Task: estimate the HSE06@PBE result for N at the O position (NO) (next to 2 Hf) in ordered Hf$_{0.5}$Zr$_{0.5}$O$_2$ in P-4m2, tetragonal (site fraction 1/16).
Answer: calculated max. energy gap near E$_F$ 3.136 eV, calculated energy gap between occupied and unoccupied states 1.677 eV, total magnetic moment per cell 1 μ_B and largest local spin magnetic moment μ$_{spin}$ 0.231 μ_B

Q: What does WC give for the (110) surface plane of FeRu$_2$Sn in Fm-3m, cubic (slab thickness = 4.3 Å)?
A: The N(E) within ~0.2 eV of E$_F$ is 1.422 states/eV per atom, the spin polarisation of the electronic states near the Fermi level is 18.47 % and the largest local spin magnetic moment μ$_{spin}$ is 2.537 μ_B.

Q: What does DFT-HSE06 give for Pb at the Ga position (PbGa) in AlGaO$_3$ in R32, rhombohedral (site fraction 1/8)?
A: The calculated max. energy gap near E$_F$ is 2.307 eV, the calculated energy gap between occupied and unoccupied states is 1.047 eV, the total magnetic moment per cell is 0.988 μ_B and the largest local spin magnetic moment μ$_{spin}$ is 0.252 μ_B.
In experiments on AlGaO3 (alloy, R-3c), the band gap is 6.45 eV (film, XPS energy-loss onset).

Task: estimate the PET-OMAD-S (machine-learned potential) result for CSi$_4$Sn in P1, triclinic.
Answer: average volume per atom 18 Å³/atom

Q: What does optB88-vdW give for a neutral C vacancy (VC) (next to 2 C) in C$_3$Ge in P-4m2, tetragonal (32-site supercell, μ_C at the C-rich limit) (remark: doubtful: it includes the strain energy of another functional's geometry)?
A: The defect formation enthalpy ΔH$_f$ is -0.9 eV.

Q: What does PBE+D3(BJ) give for a 2D sheet of As$_2$Br$_2$ScV in Pm, monoclinic (1L) (remark: doubtful)?
A: The E$_{vac}$ − E$_{VBM}$ is 5.1 eV.

Q: What does DFT-r2SCAN give for the (110) surface plane of ordered Mg$_{0.5}$Zn$_{0.5}$O in P4/mmm, tetragonal (slab thickness = 8.5 Å)?
A: The E$_{vac}$ − E$_{VBM}$ is 4.6 eV.

Q: What does r2SCAN+rVV10 give for a 2D sheet of α-As (2-layer-thick film)?
A: The E$_{vac}$ − E$_{CBM}$ is 4.1 eV.

Task: estimate the MACE-MPA-0 (machine-learned potential) result for ordered PdPtSi$_{1.5}$Ge$_{0.5}$ in Pm, monoclinic.
Answer: K$_0$ 156 GPa

Q: What does DFT (LDA) give for the (111) surface of SnF2 in Fm-3m (16.7 Å film)?
A: The E$_{vac}$ − E$_{CBM}$ is 2.6 eV.

Q: What does DFT-r2SCAN give for ordered ScTa$_{0.5}$Nb$_{0.5}$O$_4$ in Cm, monoclinic?
A: The formation energy per atom is -3.3 eV per atom.

Q: What does DFT-HSE06 give for a sheet of graphite (C) in P63/mmc (1 layer) (remark: doubtful)?
A: The work function is 4.3 eV.
Measurements on C (graphene, P63/mmc) find a work function of 4.6 eV (monolayer).

Q: What does MACE-MPA-0 (machine-learned potential) give for a neutral Sn-on-Zn antisite defect (SnZn) (site 2 of 2) in HfO$_6$SnZn$_2$ in R3, rhombohedral (relative to the pure elements, supercell of 40 atoms)?
A: The defect formation enthalpy ΔH$_f$ is 1.8 eV.

Task: estimate the DFT-PBE result for a (11-20)-oriented film of AlO$_3$Y (thickness ~11 Å, Se replacing the outermost O atoms).
Answer: E$_{vac}$ − E$_{CBM}$ 4.2 eV

Q: What does DFT-PBE give for ordered Hf$_{0.25}$Zr$_{0.25}$Ti$_{0.5}$O$_2$ in Pm, monoclinic?
A: The harmonic mean of the directional hole effective masses is 2.083 mₑ.

Q: What does DFT-PBE give for the (110) surface plane of O$_2$Si in I-4, tetragonal (slab thickness = 6.3 Å)?
A: The E$_{surf}$ is 1.6 J/m².
When O2Si (phase not stated) is measured, the mean surface energy is 0.307 J/m² (silica).

Q: What does DFT-PBE give for ordered YAl$_{2.5}$In$_{0.5}$ in I4/mmm, tetragonal?
A: The crystal density is 4.375 g/cm³, the average distance from each atom to its closest neighbor is 3.055 angstrom, the lattice constant a is 6.147 angstrom, the lattice constant c is 8.590 angstrom, the average distance d$_{avg}$ from Al to the 12 nearest atoms is 3.061 angstrom and the average distance d$_{avg}$ from In to the 12 nearest atoms is 3.061 angstrom.

Q: What does DFT-PBEsol give for a (001)-oriented film of GeMgMn (thickness: approx. 13 Å) (remark: doubtful)?
A: The N(E) within ~0.2 eV of E$_F$ is 0.553 states/eV per atom and the spin polarisation of the electronic states near the Fermi level is -34.93 %.

Q: What does rev-vdW-DF2 give for a 2D sheet of ordered PtS$_{0.5}$Se$_{1.5}$ in Pm, monoclinic (1L)?
A: The average distance from each atom to its closest neighbor is 2.465 angstrom, the thickness between the outermost atoms is 2.737 angstrom, the lattice constant a is 3.669 angstrom and the cell parameter along the b axis is 6.355 angstrom.

Task: estimate the rVV10 result for the (010) surface plane of GeSiSn in Cm, monoclinic (6.2 Å slab, dangling bonds saturated with H).
Answer: calculated lowest direct bandgap 1.468 eV

Task: estimate the DFT-HSE06 result for a 2D sheet of CdCl$_2$ in R-3m, rhombohedral (3-layer-thick film).
Answer: calculated lowest direct bandgap 5.136 eV
In experiments on bulk CdCl2 (R-3m), the band gap is 6.4 eV (single crystal, near-normal-incidence reflectance).

Q: What does DFT-PBE give for a 2D sheet of Ge$_2$HSn$_2$ (Cl-terminated in place of the outermost H) (remark: doubtful)?
A: The work function is 6.3 eV.

Q: What does DFT-r2SCAN give for Al$_2$As$_3$Ga in Imm2, orthorhombic?
A: The calculated band gap E$_g$ is 1.8 eV.

Task: estimate the GW (G0W0@PBEsol) result for ordered Sc$_{0.5}$In$_{0.5}$N in P3m1, trigonal.
Answer: calculated band gap E$_g$ 2.0 eV

Task: estimate the PBE+D3(BJ) result for Sn at the In position (SnIn) in beta-InSe (site fraction 1/16).
Answer: substitutional energy 1.0 eV

Task: estimate the DFT-PBE result for a neutral Hg vacancy (VHg) in cinnabar-type HgSe (24-site supercell, μ_Se at the Se-rich limit) (remark: doubtful: it includes the strain energy of another functional's geometry).
Answer: defect formation enthalpy ΔH$_f$ 1.3 eV

Task: estimate the PBE+D3(BJ) result for ordered Al$_{0.125}$Ga$_{0.875}$N in P3m1, trigonal.
Answer: calculated band gap E$_g$ 2.0 eV

Task: estimate the HSE06+D3(BJ)-ATM result for NbO$_4$Y in P2$_1$, monoclinic.
Answer: calculated band gap E$_g$ 4.1 eV
In the lab, NbO4Y (C2/c) shows a band gap of 4.4 eV (transmittance).

Q: What does DFT-PBEsol give for a neutral Rh-on-Cu antisite defect (RhCu) (next to 8 Al, 5 Cu and 1 Rh) in Al$_6$Cu$_5$Rh in Pmmm, orthorhombic (24-site supercell)?
A: The N(E) within ~0.4 eV of E$_F$ is 0.250 states/eV per atom.

Task: estimate the DFT-PBEsol result for the (001) surface plane of AsNa$_3$S$_4$ in I-43m, cubic (slab thickness = 7.0 Å).
Answer: average distance from each atom to its closest neighbor 2.424 angstrom, film thickness t from the outermost nuclear positions 6.271 angstrom and separation of the closest pair of atoms 2.172 angstrom

Task: estimate the DFT-PBEsol result for Br at the I position (BrI) in hexagonal ILi (site fraction 1/18).
Answer: lattice constant a 4.495 angstrom, lattice constant c 7.259 angstrom, mean distance between the dopant and its 4 nearest neighbours 2.561 angstrom and change in average atomic volume -1.351 %

Q: What does HSE06@PBE give for ordered GeS$_{0.25}$Se$_{0.25}$Te$_{0.5}$ in Pm, monoclinic (-1.5% biaxial strain in the (010) plane, indexed on the ordered cell)?
A: The calculated max. energy gap near E$_F$ is 0.338 eV and the calculated energy gap between occupied and unoccupied states is 0.338 eV.